Calculations on Ni4Cu5 [I4/mmm] with hybrid DFT (HSE06) (remark: doubtful) yield a cell volume per atom of 11.8 Å³/atom. Calculations on Sn2In3Pd4Sb [P3m1, #156] with OFR2 yield a cell volume per atom of 20.9 Å³/atom. With DFT (r2SCAN), we obtain for NbKO3 [Pm-3m, #221] (+1% uniaxial strain along [001]) a cell volume per atom of 12.9 Å³/atom. As measured, unstrained NbKO3 (P4mm) has a volume of 12.98 Å³/atom (diffraction). With hybrid DFT (HSE06), we obtain for Ba2Ge2AsP3 [C2, #5] (-0.8% uniaxial strain along [001]) a cell volume per atom of 26.4 Å³/atom. With r2SCAN+D3(BJ), we obtain for CH3N3O2S [P-1, #2] a cell volume per atom of 11.1 Å³/atom. Experiment gives it a volume of 11.45 Å³/atom (120 K, diffraction). Calculations on RhLaCd2 [Cmcm, #63] (+1% uniaxial strain along [010]) with DFT-PBEsol yield a cell volume per atom of 21.9 Å³/atom. With DFT-PBEsol, we obtain for TaB [Fm-3m, #225] a cell volume per atom of 11.9 Å³/atom. Measurements on TaB (Cmcm) find a volume of 11.21 Å³/atom (diffraction). With DFT (r2SCAN), we obtain for Ir3Se2Te4 [C2/m, #12] a cell volume per atom of 22.6 Å³/atom. With DFT (r2SCAN), we obtain for Pd3PtGe2 [P-6m2, #187] a cell volume per atom of 15.1 Å³/atom. Calculations on Sr3MgFe2O9 [P-3m1] (-1.5% biaxial strain in the (0001) plane) with MACE-MPA-0 (machine-learned potential) yield a cell volume per atom of 11.9 Å³/atom. Calculations on Cd2Cu2SSe3 [Cmmm, #65] with DFT (r2SCAN) yield a cell volume per atom of 19.7 Å³/atom. Calculations on Zn2CaO3 [Immm, #71] with SevenNet-0 (machine-learned potential) yield a cell volume per atom of 11.9 Å³/atom. With DFT-PBEsol, we obtain for Nb4Mn3Fe [Pmmm] (+0.8% biaxial strain in the (010) plane) a cell volume per atom of 13.9 Å³/atom. With DFT-PBEsol, we obtain for Ga5CoFe4 [P4/mmm, #123] (-2% biaxial strain in the (001) plane) a cell volume per atom of 11.4 Å³/atom. Calculations on CrLaCl2F4 [I4/mmm, #139] (no spin) with DFT (r2SCAN) yield a cell volume per atom of 22.6 Å³/atom. With DFT-PBEsol, we obtain for wurtzite InSb [P63mc, #186] (+2.4% uniaxial strain along [0001]) a cell volume per atom of 35.1 Å³/atom. When unstrained InSb (F-43m) is measured, the volume is 33.98 Å³/atom (diffraction).